PtNi$_{3}$Ti$_{3}$Sb$_{4}$ in Cm, no. 8, on the lattice of Ti3Ni3PtBi4
functional: BEEF-vdW
hole effective mass (harmonic mean over directions): 0.797 m₀

B3 beryllium sulfide, -1.5% biaxial strain in the (111) plane
functional: DFT-r2SCAN
volume per atom: 14 A^3/atom

Ta$_{4}$BaS$_{6}$ in P4/mmm, no. 123
functional: vdW-DF3-opt2
volume per atom: 20 A^3/atom

Au$_{3}$Zr$_{2}$Y in P4/mmm, no. 123
functional: OFR2
power reflection coefficient at 589 nm: 51.49 %
refractive index at a wavelength of 589 nm: 1.565
optical constant k at λ = 589 nm: 2.515
refractive index at a wavelength of 193 nm: 1.989
optical constant k at λ = 193 nm: 2.430

AlRbPH in P6$_{3}$mc, no. 186
functional: DFT-r2SCAN
calculated E$_{g}$ (direct): 2.930 eV

YSiNO$_{2}$ in Imma, no. 74
functional: DFT-r2SCAN
volume per atom: 10 A^3/atom
observed: YSiNO2 (Cmcm): volume = 12.95 Å³/atom (diffraction)

HfCuScSe$_{4}$ in Imma, no. 74
functional: DFT-r2SCAN
lattice parameter a: 7.686 Å
length of lattice vector b: 7.710 Å
c-axis length: 10.91 Å
density: 6.195 g/cc
nearest-neighbor distance averaged over all atoms: 2.490 Å

Cd$_{2}$SeTe in P3m1, no. 156, +4.5% shear strain between [0001] and [11-20]
functional: DFT-HSE06
nearest-neighbor distance averaged over all atoms: 2.706 Å
minimum distance from Te to its nearest neighbors: 2.794 Å
distance from tellurium to the furthest atom in its first coordination sphere: 2.847 Å